Formula	Space group	Theory	Result	experimental value
NaYbS2	R-3m	hybrid DFT (HSE06)	atomic volume 22.0 A^3/atom	volume 21.68 Å³/atom (293 K, diffraction)
ytterbium orthovanadate	I41/amd	DFT-LDA	cell parameter a 6.963 Å; cell parameter along the c axis 6.134 Å	a = 7.034, c = 6.243 Å (tetragonal)